crystal & space group & theory & result & measured \\
\hline
tetragonal EuOBr (europium oxybromide) & #129 & r²SCAN+rVV10 & volume 20 Å³ per atom & volume 20.57 Å³/atom (diffraction) \\
rock-salt yttrium monosulfide & - & r²SCAN & shear modulus 48 GPa; Young's modulus 125 GPa & shear modulus 48.88 GPa (NaCl type, polycrystal), Young's modulus 125.5 GPa (single crystal, isotropic average of ultrasonic single-crystal elastic constants) \\